First-principles data

Q: What does r2SCAN give for Al2InNAs2 in Imm2, No. 44 ((100) in-plane biaxial strain of -2.25%)?
A: The average volume per atom is 19.1 Å³ per atom.

Task: estimate the HSE12s result for TaSeS in P2/m, No. 10 (in the unit cell of PtSeS).
Answer: calculated bandgap energy 0.00 eV
Experiment gives unstrained TaSeS (1T, P-3m1) a band gap of 0 eV (a metal, no gap).

Task: estimate the mTASK result for cadmium cyanamide (CdCN2) in R-3m, No. 166 (uniaxially strained by +1.5% along [11-20], zero transverse strain).
Answer: calculated bandgap energy 3.59 eV

Task: estimate the HSE03 result for InNbHf in I4mm, No. 107.
Answer: calculated bandgap energy 0.00 eV

Q: What does vdW-DF-cx give for Al5PAsSb3 in R3m, No. 160?
A: The hole effective mass mh* harmonically averaged over directions is 0.216 m₀.

Task: estimate the LDA result for Nb3Ge2Sn in P3m1.
Answer: average volume per atom 20.9 Å³ per atom

Task: estimate the DD-PBE0 result for InBa2O3F in P4/nmm, No. 129 ((001) in-plane biaxial strain of -2%).
Answer: calculated bandgap energy 4.73 eV
Experiment gives unstrained InBa2O3F (P4/nmm) a band gap of 4.28 eV (powder, diffuse reflectance).

Task: estimate the HSE06 result for AgCu in Fd-3m, No. 227.
Answer: calculated bandgap energy 0.00 eV

Task: estimate the r2SCAN result for half-Heusler SnIrNb ((001) in-plane biaxial strain of -1.6%).
Answer: strain energy Es 9.516 meV per atom and mean biaxial stress (tension positive) -4.724 GPa

Q: What does optB88-vdW give for La4Ag3Zn in P4/mmm (remark: doubtful: it includes the strain energy of another functional's geometry)?
A: The formation enthalpy is -0.28 eV atom⁻¹.

Task: estimate the PET-OMat-S (machine-learned potential) result for In6PAs4Sb in P3m1, No. 156 (remark: without LO-TO splitting).
Answer: maximum zone-center phonon frequency (no LO-TO splitting) 283 cm-1

Task: estimate the GW (G₀W₀@HSE06) result for Rb2NaScCl6 in Fm-3m (on the lattice of Rb2NaAlCl6).
Answer: onset of the high-absorption region (α ≥ 10/μm) 8.090 eV, reflectance R at λ = 589 nm 5.559 %, index of refraction at 589 nm 1.617, imaginary part of the refractive index at 589 nm 0.000, index of refraction at 193 nm 1.787 and imaginary part of the refractive index at 193 nm 0.000

Task: estimate the MACE-MPA-0 (machine-learned potential) result for VRbTe3 in C2221, No. 20 (remark: doubtful: it relaxed to a cell whose proportions differ from the given one's by over 8%).
Answer: formation enthalpy -0.57 eV atom⁻¹

Q: What does PBE0 give for K2NiF4-type Ca2SiO4 in I4/mmm (+1% biaxial strain in the (100) plane)?
A: The calculated bandgap energy is 6.86 eV.

Task: estimate the r2SCAN result for IrCaNaH6 in F-43m, No. 216.
Answer: lowest optical-branch frequency at the BZ center (negative for an imaginary mode) 162.9 cm-1, average high-frequency dielectric constant 3.658, static refractive index n(0) averaged over directions 1.913 and double refraction (ne − no) 0.000

Task: estimate the HSE06 result for Ru5Ta in P4/mmm, No. 123.
Answer: density of states within about 0.2 eV of the Fermi energy 0.770 states/eV per atom